First-principles data

formula  space group  lab value  method  average volume per atom [Å³/atom]
NiCuAl  Cmcm, no. 63  -  r2SCAN  11.7
BaSiS3  P21/c, no. 14  -  r2SCAN+rVV10  25.7
α-Al2O3  R-3c, no. 167  volume = 8.47 Å³/atom (300 K, diffraction)  r2SCAN  8.5
InS  Pnnm, no. 58  volume = 23.29 Å³/atom (diffraction)  r2SCAN  24.8
Y4Al6O15  C2/c, no. 15  -  r2SCAN  12.3
beta-quartz-type AlPO4  -  AlPO4 (P3121): volume = 12.89 Å³/atom (diffraction)  r2SCAN  14.2
Fe13Ge3  Pm-3m, no. 221  -  r2SCAN  12.0
Zr3Pd4Bi4  P-43m  -  r2SCAN  24.3
LiGeS2  P-1, no. 2  -  r2SCAN  21.2
Rh2ZnSi  Fm-3m, no. 225  -  r2SCAN  12.8
TaMo  Cmmm, no. 65  -  r2SCAN  16.7
Zn8TeSe7  F-43m  -  r2SCAN  23.4
LuBi3O6  R-3  -  r2SCAN  16.9
La2ZrO5  Pnma  -  PBEsol  15.3
paraelectric PbBi2Nb2O9  -  volume = 13.78 Å³/atom (diffraction)  r2SCAN  13.5
WRh  Pmma, no. 51  -  r2SCAN  14.6